formula, symmetry, system, functional, remark, result, measured
Ti3ON3, Cmcm, -, r2SCAN meta-GGA, -, total magnetic moment per atom 0.00 Bohr magnetons per atom, -
MgInAlTe4, I-4, -, r2SCAN meta-GGA, -, density 4.67 g/cm^3; decomposition energy ΔEd (compound minus competing phases) -1 meV per atom; cohesive energy per atom 3.08 eV/atom, -
Ti5ON4, Immm, -, "PBEsol+DMFT at 600 K with a fixed double counting, paramagnetic", -, band gap of the paramagnetic state from DMFT 0.0 eV; m*/m_band (DMFT) 1.25; electronic specific heat coefficient γ per formula unit from dynamical mean-field theory 15.1 mJ/(mol K²); equal-time local moment from DMFT 1.468 Bohr magnetons; long-time μ_loc (DMFT) 0.16 Bohr magnetons, -
Mg6SiO8, Fm-3m, (311) surface, r2SCAN meta-GGA, may be polar, surface energy σ 2.23 J/m², -
4H-strontium manganite, -, -, r²SCAN+U, -, density 5.42 g/cm^3; decomposition energy ΔEd (compound minus competing phases) -30 meV per atom, -
Fe7Al12, P-1, (10-1) surface, GGA-PBEsol, -, surface energy σ 1.96 J/m², -
Ho5Ir2O12, C2/m, -, r2SCAN meta-GGA, 4f moments left out; the magnetic order is undecided, total magnetic moment per atom 0.16 Bohr magnetons per atom, -
o-CsCu5S3, -, -, r2SCAN meta-GGA, -, density 5.39 g/cm^3; decomposition energy ΔEd (compound minus competing phases) 11 meV per atom; cohesive energy per atom 3.70 eV/atom, -
half-Heusler MgPtSb, -, (100) surface, r2SCAN meta-GGA, -, E_vac − EF 4.49 eV, -
ε-NbN, P63/mmc, -, r2SCAN meta-GGA, -, density 8.17 g/cm^3; decomposition energy ΔEd (compound minus competing phases) 246 meV per atom; cohesive energy per atom 6.70 eV/atom; total density of states (TDOS) at EF 0.65 per eV per atom, "NbN (phase not stated): density = 8470 kg/m³, cohesive energy = 347 kcal/mol"
In3AlP4, I-42m, "light: 638, lifetime: 1, gap: HSE06, bands: semilocal", "HSE06, with r²SCAN's spin-orbit correction", -, computed band gap Eg in the photovoltaic cell 1.98 eV, "In3AlP4 (alloy, P63mc): band gap = 2.05 eV (nanostructure, 300 K, cathodoluminescence)"
K2NaSb, Cmcm, -, r²SCAN+rVV10, -, total magnetic moment per atom 0.00 Bohr magnetons per atom, -